Calculated properties

- hexagonal Ti4AlN3 (space group P6_3/mmc): PBE+D3 incompressibility 214 GPa; vs lab value: bulk modulus 216 GPa (powder, synchrotron X-ray diffraction in a diamond anvil cell to 55 GPa)
- 8H hexagonal perovskite Ta3Ba4LiO12: DFT-r2SCAN calculated band gap 3.71 eV
- Ruddlesden–Popper Sr3Ti2O7 (space group I4/mmm): DFT-PBE a-axis lattice constant 3.932 angstrom, c 20.469 angstrom; vs lab value: a = 3.899, c = 20.31 Å (X-ray and neutron powder diffraction)
- C49 zirconium disilicide: DFT-PBEsol a-axis lattice constant 3.675 angstrom, length of lattice vector b 14.584 angstrom, c 3.657 angstrom; vs lab value: a = 3.697, b = 14.74, c = 3.666 Å (powder, Debye-Scherrer X-ray diffraction, on the paper's own axes)
- α-potassium nitrate (space group Pnma): DFT-r2SCAN static dielectric constant 4.2; vs lab value: static permittivity 5 (293 K)
- diaoyudaoite (sodium beta-alumina): DFT-r2SCAN cohesion energy 6.29 eV per atom
- sodalite-type WAl6Ca4O16 (space group I-43m): DFT-r2SCAN isotropic shear modulus 36.7 GPa, isotropic Young's modulus 96.8 GPa, ν_iso 0.318, second-order elastic constant C11 114 GPa, second-order elastic constant C12 75.9 GPa, second-order elastic constant C13 75.9 GPa
- orthorhombic PdSe2 (space group Pbca), on the r2SCAN structure: r2SCAN with independent particles and HSE06's gap, where absorption reaches 1 per μm (remark: by direct transitions alone, 0.65 eV above the indirect gap) calculated optical gap E_opt 1.64 eV; vs lab value: band gap 0.5 eV (layered pentagonal, optical transmission and reflection)
- CoP (space group Pnma): AM05 spin contribution to the Co magnetic moment 0.00 Bohr magnetons
- layered LCO: DFT-PBEsol (remark: without LO-TO splitting) highest Γ-point phonon frequency 585 cm⁻¹; vs lab value: highest zone-centre phonon 595 cm⁻¹ (rhombohedral layered, Raman spectroscopy)
- pyrope (Al2Mg3Si3O12): BEEF-vdW incompressibility 160 GPa; vs lab value: bulk modulus 173 GPa (pyrope garnet, adiabatic)
- tetragonal Rh2GdSi2 (space group I4/mmm): r2SCAN+D4 P-wave velocity 5.97 km/s, transverse speed of sound 3.47 km/s, Debye temperature 450 K
- α-V2O5 (space group Pmmn): HSEsol a-axis lattice constant 3.524 angstrom, length of lattice vector b 11.309 angstrom, c 4.449 angstrom; vs lab value: a = 11.52 Å (oP14, on the paper's own axes)
- CsSCN (space group Pnma): HSEsol calculated smallest direct band-gap energy E_g,dir 5.42 eV
- cubic perovskite potassium nickel trifluoride: DFT (LDA) formation energy from the elements -2.35 eV per atom
- monoclinic LaCsP4O12 (space group P2_1): revTPSS formation energy from the elements -2.49 eV per atom
- NdN (space group Fm-3m): HSE06+D3 formation energy from the elements -1.59 eV per atom; vs lab value: formation enthalpy -327 kJ/mol (rock salt)
- orthorhombic chromium(II) orthosilicate (Cr2SiO4) (space group Fddd): PBE+D3 (remark: D3 may have made this false) volume 10.8 Å³ per atom; vs lab value: volume 10.89 Å³/atom (diffraction)
- TbPO4 (space group I41/amd): MS2 second-order elastic constant C33 372 GPa, second-order elastic constant C44 70.1 GPa, second-order elastic constant C66 16.5 GPa
- hcp holmium: B3LYP (remark: perhaps far from converged in the k-mesh) second-order elastic constant C33 69.2 GPa, second-order elastic constant C44 25.7 GPa, second-order elastic constant C66 29.1 GPa; vs lab value: C33 79.6 GPa (single crystal), C44 25.7 GPa (hcp, single crystal, 300 K)
- AlB2-type ZrB2 (space group P6/mmm): HSE06+D3 isotropic shear modulus 275 GPa, isotropic Young's modulus 614 GPa, ν_iso 0.119, second-order elastic constant C11 648 GPa, second-order elastic constant C12 51.4 GPa, second-order elastic constant C13 130 GPa; vs lab value: shear modulus 225 GPa (298 K, common value for TiB2, ZrB2 and HfB2), Young's modulus 500 GPa (ceramic, 298 K, hot-pressed, transverse direction, some anisotropy, pulse-echo), Poisson's ratio 0.14 (298 K), C11 567.8 GPa (single crystal, 300 K), C12 56.9 GPa (single crystal, 300 K), C13 121 GPa (hexagonal)
- cubic RbBH4 (space group F-43m): revPBE+D3 a-axis lattice constant 6.952 angstrom
- monoclinic In2Na2SiS6 (space group Cc): DFT-r2SCAN formation energy from the elements -1.03 eV per atom
- hexagonal close-packed thulium: PBEsol, at 300 K with vibrations, on the crystal relaxed again in that volume 28.9 Å³ per atom; vs lab value: volume 30.10 Å³/atom (diffraction)